First-principles data

We ran PBE on Ag2Sn3 (P-3m1) (-3% uniaxial strain along [11-20]) and found that its average transverse strain is 1.358 %.
When CaCeCuO4 (Aem2) is calculated with MACE-MPA-0 (machine-learned potential), the V/N is 13.0 Å^3/atom.
We ran HSE06 on the aluminum selenide Al6Se7 (P21/m) (+2% (100) biaxial strain, out-of-plane dimension fixed) (remark: doubtful: the step to a band edge, which was taken from another method's bands, may not hold here) and found that its calculated band gap Eg is 0.54 eV.
When YAlSi2O7 (C2) is calculated with PBEsol, the Hill-averaged shear modulus GH is 72.83 GPa, the VRH Young's modulus is 189.3 GPa, the Poisson's ratio (Voigt–Reuss–Hill average) is 0.300, the polycrystalline longitudinal elastic wave velocity vl is 8.056 km/s, the polycrystalline shear wave velocity is 4.308 km/s and the θD from elastic constants is 645.6 K.
When W4SSe7 (P3m1) (+1.2% strain applied along the [1-100] axis) is calculated with GFN1-xTB (tight binding), the V/N is 18.7 Å^3/atom.
When the cesium sodium selenide CsNaSe (F-43m) is calculated with MACE-MPA-0 (machine-learned potential), the formation energy from the elements is -0.93 eV/atom.
We ran PET-OMAD-S (machine-learned potential) on ZrTiMo4N6 (P-3m1) and found that its Hill-averaged shear modulus GH is 202.0 GPa, its VRH Young's modulus is 497.9 GPa, its second-order elastic constant C11 is 506.2 GPa, its second-order elastic constant C12 is 168.9 GPa, its second-order elastic constant C13 is 199.5 GPa and its second-order elastic constant C33 is 674.7 GPa.
When Al7P4As2Sb (Cm) is calculated with PBE (remark: doubtful: it includes the strain energy of another functional's geometry), the formation energy from the elements is -0.50 eV/atom.
When the gallium aluminum oxide GaAlO3 (R3c) (+1.6% strain applied along the [0001] axis) is calculated with PBE+D3(BJ), the calculated band gap Eg is 3.88 eV. When GaAlO3 (alloy, R-3c) is measured, the band gap is 6.45 eV (film, XPS energy-loss onset).
We ran Vashishta (force field) on SiO2 (P6222) (+1% strain applied along the [0001] axis) and found that its lowest zone-center optical phonon frequency (negative if imaginary) is -98.96 cm^-1.
We ran PBE on Nb2W2Mo (I4/mmm) (+3% biaxial strain in the (001) plane) and found that its electronic density of states near the Fermi level (within about 0.2 eV) is 0.570 states/eV per atom, its strain energy Es is 41.21 meV/atom and its average in-plane normal stress (+ tensile, − compressive) is 12.30 GPa.
When the lithium manganese nickel fluoride Li2MnNiF7 (Imma) is calculated with PBE+U, the highest spin moment of any atom is 3.850 μB.
When WSi3O8 (C2) (+1% strain applied along the [001] axis) is calculated with PBEsol, the d_max from W to its first coordination shell is 1.875 Å and the average transverse strain is -0.163 %.
We ran PBE+D3(BJ) on the zirconium chloride ZrCl4 (P2/c) and found that its V/N is 27.2 Å^3/atom. When it is measured, the volume is 27.82 Å³/atom (diffraction).
We ran GFN1-xTB (tight binding) on 3R-MoSe2 (R3m) (+1% biaxial strain in the (0001) plane) (remark: doubtful: it relaxed to a cell whose proportions differ from the given one's by over 8%) and found that its V/N is 20.5 Å^3/atom.
When GeSiO4 (C2221) is calculated with GLLB-SC, the calculated band gap Eg is 7.48 eV.